Simulation summary

When a (001)-oriented Mn5Ga2Si surface (No. 63) is calculated with r2SCAN, the electron work function is 4.05 eV.
We ran r2SCAN+rVV10 on HfH2Te (No. 166) and found that its formation energy from the elements is -0.62 eV atom⁻¹.
We ran r2SCAN on Nd5CoTe2 (No. 55) (remark: 4f moments left out) and found that its magnetic moment per atom is 0.00 μ_B/atom.
When GeH3Cl (No. 36) is calculated with rev-vdW-DF2, the volume per atom is 16.1 Å³/atom.
When ErBiO3 (No. 161) is calculated with r2SCANh (remark: without LO-TO splitting), the top zone-centre optical mode is 645 cm^-1.
When a (312)-oriented Hf2Si surface (No. 140) is calculated with r2SCAN+rVV10, the electron work function is 3.89 eV.
We ran HSEsol on SrSn3S4 (No. 6) and found that its formation energy from the elements is -0.92 eV atom⁻¹.
We ran r2SCAN on Fe4CoSiB2 (No. 140) and found that its formation energy from the elements is -0.23 eV atom⁻¹.
When TlGaTe2 (No. 140) is calculated with DD-r2SCANH with spin-orbit coupling, the computed E_g is 1.01 eV. When TlGaTe2 (I4/mcm) is measured, the band gap is 0.84 eV (thermal gap from electrical transport).
When Sc2MoO6 (No. 136) is calculated with r2SCAN+U, the Debye-averaged speed of sound is 4.91 km/s, the max. P-wave velocity V_P over all directions is 9.69 km/s, the speed of the slowest acoustic mode in its slowest direction is 2.83 km/s, the polycrystalline acoustic impedance is 37.5 MRayl and the Cahill–Watson–Pohl κ_L,min at T = 300 K is 1.39 W/m·K.
When MgZnTeSe (No. 29) (temperature: 900, bands: hse06, carriers: electrons, doping: 19) is calculated with strained cells' levels (r2SCAN, without spin-orbit coupling), the CBM deformation potential E_def is 5.1 eV.
We ran r2SCAN on TiCo4Al3 (No. 139) and found that its volume per atom is 11.8 Å³/atom.
When the (0001) surface of RbScO2 (P63/mmc) is calculated with r2SCAN, the surface formation energy is 0.64 J/m^2.
When Ag2ZnSiO4 (No. 7) is calculated with an optimally tuned hybrid with spin-orbit coupling, the computed E_g is 3.81 eV.
We ran r2SCANh on Cr2SiO4 (No. 70) and found that its maximum local magnetic moment is 2.98 μ_B, its saturation magnetization is 0.00 T and its energy by which FM order is favored over the best competing order is -167 meV per magnetic atom.
We ran PBEsol on Sr3Ni7N4 (No. 71) (remark: the magnetic order is undecided) and found that its maximum local magnetic moment is 0.19 μ_B, its saturation magnetization is 0.07 T, its magnitude of the spin polarisation P at the Fermi energy is 43 % and its energy by which FM order is favored over the best competing order is 1 meV per magnetic atom.
When Fe2Zn3 (No. 139) is calculated with r2SCAN+rVV10, the formation energy from the elements is 0.02 eV atom⁻¹.
We ran r2SCAN on Zr2Co2Pb (No. 65) and found that its formation energy from the elements is -0.26 eV atom⁻¹.
We ran r2SCAN on Y2AuSn (No. 38) and found that its computed E_g is 0.00 eV.
We ran r2SCAN+U on Fe7Si4O16 (P21/c) and found that its incompressibility is 137 GPa.
We ran r2SCAN+rVV10 on a (11-20)-oriented MgCdSeS surface (No. 156) and found that its surface formation energy is 0.53 J/m^2.
When Al6Ge5 (No. 167) is calculated with r2SCAN, the formation energy from the elements is 0.05 eV atom⁻¹.
We ran r2SCAN on Zr3Ag4 (No. 139) (remark: the magnetic order is undecided) and found that its magnetic moment per atom is 0.00 μ_B/atom.
When C (Fd-3m) is calculated with HSE06, the volume per atom is 5.6 Å³/atom. Experimentally, it has a volume of 5.67 Å³/atom (283 K, diffraction).
We ran r2SCAN on Ag2HgGeSeS3 (Cm) and found that its volume per atom is 23.9 Å³/atom.
We ran r2SCAN+U on Cu2CoB2O6 (No. 14) and found that its computed Kane energy at the minimum direct band gap is 0.00 eV, its computed absorption onset relative to the band gap is 0.28 eV, its optical birefringence at 589 nm is 0.304 and its index of refraction n for 589 nm light is 1.93.
We ran HSEsol on Cu3TaTe2S2 (No. 35) and found that its volume per atom is 23.2 Å³/atom.
When MnScGaS4 (Pnma) is calculated with r2SCAN (remark: without scattering by spins), the κ_L along a at 300 K (BTE, r2SCAN) is 2.40 W/m·K, the κ_L along b at 300 K (r2SCAN, phonon BTE) is 3.43 W/m·K, the lattice thermal conductivity κ_L in the c direction at 300 K from the phonon BTE with the r2SCAN functional is 3.70 W/m·K, the isotopically pure average lattice thermal conductivity at 300 K (r2SCAN, BTE) is 3.20 W/m·K and the κ_L along the highest-κ direction at 300 K (r2SCAN, BTE) is 3.70 W/m·K.
We ran r2SCAN on Sc6GeSe5 (No. 12) and found that its electrical resistivity due to phonon scattering at 300 K in the direction of highest conductivity (r²SCAN plus any spin-orbit coupling correction) is 27.53 uOhm cm.
When MgSiTeO6 (No. 163) is calculated with HSE06, the computed minimum vertical gap between the valence and conduction bands is 5.44 eV.
We ran r2SCAN+rVV10 on ZrNi2Be3 (No. 191) and found that its formation energy from the elements is -0.44 eV atom⁻¹.
We ran r2SCAN on Y4NiS3 (No. 13) and found that its electron–phonon coupling constant times mean square phonon energy (r2SCAN, including any spin–orbit correction) is 82 meV² and its electron-phonon-coupling-weighted log-average phonon energy is 14.0 meV.